Computed values

At the a Pourbaix diagram (r2SCAN, with tabulated energies of ions and oxides) level, tetragonal Li2NiIn8 in P4/mmm (pH: 7) shows a thermodynamic driving force for aqueous decomposition at pH 7 and a potential of 0 V of 0.86 eV atom⁻¹, a dissolved plus gaseous atom fraction on an O- and H-free basis (pH = 7, E = 0 V) of 18 % and a volume of oxygen-bearing solid decomposition products relative to the original volume at 0 V and pH 7 of 2.1.